| crystal | symmetry | case | method | remark | result | lab value |
|---|---|---|---|---|---|---|
| beta-tridymite silicon dioxide | - | -3% uniaxial strain along [1-100] | DFT (LDA) | - | atomic volume 16.7 Å³ per atom | unstrained SiO2 (P63/mmc): volume = 15.23 Å³/atom (diffraction) |
| Hf2GeSiO8 | I-4m2 | - | RPBE | - | effective mass of electrons 0.60 m0 | - |
| GeGa4Te7 | P-3m1 | - | rev-vdW-DF2 | - | atomic volume 26.9 Å³ per atom | - |
| AlGa2N3 | No. 8 | - | HSE06@PBE | - | calculated lowest direct band-gap energy E_dir 3.660 eV | AlGa2N3 (alloy, P63mc): band gap = 4.09 eV (film, photoluminescence peak) |
| MnCrB8 | No. 12 | - | DFT-PBEsol | - | net magnetic moment μ 0.05 μB/atom | - |
| NbTaO5 | No. 107 | - | SevenNet-0 (machine-learned potential) | - | atomic volume 19.5 Å³ per atom | - |
| Re2Sn2S7Se | No. 156 | +2% biaxial strain in the (0001) plane, other dimensions held | PBE+D3(BJ) | - | density of states within about 0.4 eV of the Fermi energy 0.319 states/eV per atom; total energy per atom referenced to zero strain 11.47 meV per atom; average of the two in-plane principal stresses (tension taken as positive) 4.566 GPa | - |
| orthorhombic NiTiSi | - | +3% uniaxial strain along [010] | MACE-MPA-0 (machine-learned potential) | - | atomic volume 13.4 Å³ per atom | unstrained NiTiSi (Pnma): volume = 13.19 Å³/atom (diffraction) |
| wurtzite ZnSe | P63mc | -1% biaxial strain in the (0001) plane | HSE06@PBE | - | calculated energy gap 2.44 eV | unstrained ZnSe (wurtzite, P63mc): band gap = 2.8 eV (300 K, direct) |
| ordered Si0.5Ge0.5 | No. 156 | - | DFT (LDA) | - | stiffness matrix element C33 188.2 GPa; stiffness matrix element C44 47.18 GPa | - |
| AlInPAs | No. 6 | - | MACE-MPA-0 (machine-learned potential) | - | formation energy from the elements -0.38 eV per atom | - |
| BaPbSn2S4 | C2/m | - | DFT-PBEsol | - | shortest Pb–neighbor distance in the first coordination shell 2.950 Å; longest center-to-vertex distance in the Pb coordination polyhedron 2.977 Å | - |
| Mg3Zn5O8 | P3m1 | P3m1 order with 38% unlike pairs | DFT-PBEsol | - | density 4.633 g/cm^3; average nearest-neighbor distance ⟨dNN⟩ 1.971 Å; unit-cell parameter a 3.255 Å; c-axis lattice parameter 20.61 Å | - |
| AlGa5N6 | No. 8 | -2.4% biaxial strain in the (001) plane | GFN1-xTB (tight binding) | - | atomic volume 12.4 Å³ per atom | - |
| PtPdGe | P-62m | - | SevenNet-l3i5 (machine-learned potential) | - | stiffness matrix element C44 21.37 GPa | - |
| fluorite cadmium(II) fluoride | No. 225 | +2.4% biaxial strain in the (111) plane, other dimensions held | DFT-PBE | without LO-TO splitting | highest phonon wavenumber at q = 0 (without LO–TO splitting) 265 cm^-1 | unstrained CdF2 (Fm-3m): highest zone-centre phonon = 315 cm⁻¹ (300 K, Raman scattering) |
| rock-salt zirconium mononitride | No. 225 | +3% biaxial strain in the (001) plane | DFT (LDA) | without LO-TO splitting | highest phonon wavenumber at q = 0 (without LO–TO splitting) 535 cm^-1 | - |
| LuIn2Ga | P4/mmm | - | PBE+D3(BJ) | - | density of states within about 0.2 eV of the Fermi energy 0.406 states/eV per atom; average Fermi velocity 7.280 10⁵ m/s | - |
| rock-salt TiC | Fm-3m | +1.5% biaxial strain in the (001) plane | DFT-PBE | - | atomic volume 10.4 Å³ per atom | unstrained TiC (Fm-3m): volume = 10.13 Å³/atom (diffraction) |
| Si5P6O25 | No. 148 | +1.2% biaxial strain in the (0001) plane | PET-OMat-S (machine-learned potential) | - | total energy per atom referenced to zero strain 1.397 meV per atom; average of the two in-plane principal stresses (tension taken as positive) 1.498 GPa | - |
| chalcopyrite copper gallium telluride | No. 122 | - | DFT-PBE | - | unit-cell parameter a 6.094 Å; c-axis lattice parameter 12.17 Å; density 5.708 g/cm^3; average nearest-neighbor distance ⟨dNN⟩ 2.615 Å; shortest Ga–neighbor distance in the first coordination shell 2.685 Å; longest center-to-vertex distance in the Ga coordination polyhedron 2.685 Å | a = 6 Å (chalcopyrite, 300 K), density = 5.99 g/cm³ (chalcopyrite) |
| Ti2ZrBa3O9 | No. 99 | at 15 GPa | DFT-PBEsol | - | effective mass of electrons 0.59 m0 | - |
| SiSI2 | No. 12 | - | rVV10 | - | unit-cell parameter a 14.93 Å; b-axis lattice constant 3.642 Å; c-axis lattice parameter 11.02 Å; density 4.020 g/cm^3; average nearest-neighbor distance ⟨dNN⟩ 2.439 Å; angle β between the conventional lattice vectors a and c 120.0 ° | - |
| In2PSb | P-4m2 | - | DFT-PBEsol | doubtful | stiffness matrix element C44 30.17 GPa; Hill-averaged Poisson ratio 0.317; Vickers hardness (empirical model) 3.273 GPa; vL (polycrystal) 3.899 km s⁻¹; transverse elastic wave velocity in the polycrystal 2.017 km s⁻¹; Debye characteristic temperature from elastic data 216.9 K | - |
| Zn4ScLiGe4 | No. 99 | on the lattice of LiLaZn4Ge4 | DFT-PBEsol | - | average nearest-neighbor distance ⟨dNN⟩ 2.592 Å; ⟨d⟩ from the Sc site to its 16 NNs 3.281 Å | - |
| BiIn3 | No. 225 | - | DFT-PBEsol | without LO-TO splitting | highest phonon wavenumber at q = 0 (without LO–TO splitting) 82 cm^-1 | - |
| Zr2CN | P3m1 | - | DFT-PBE | - | formation energy from the elements -1.38 eV per atom | - |
| HfGeSi4N8 | No. 6 | +2.4% biaxial strain in the (001) plane, other dimensions held | DFT-PBE | - | hole effective mass mh* harmonically averaged over directions 1.233 m0 | - |
| TaWMo2C4 | P-6m2 | -1.5% uniaxial strain along [1-100] | DFT-PBEsol | - | atomic volume 12.0 Å³ per atom | - |
| ZnP4 (zinc tetraphosphide) | No. 92 | - | DFT-r2SCAN | - | atomic volume 18.2 Å³ per atom | - |
| LaCsCl4 | No. 166 | at 1.5 GPa | DFT-HSE06 | - | calculated lowest direct band-gap energy E_dir 6.231 eV | - |
| AlMo3C2 MAX phase | - | +1.2% biaxial strain in the (0001) plane | PET-OMAD-S (machine-learned potential) | - | atomic volume 12.2 Å³ per atom | - |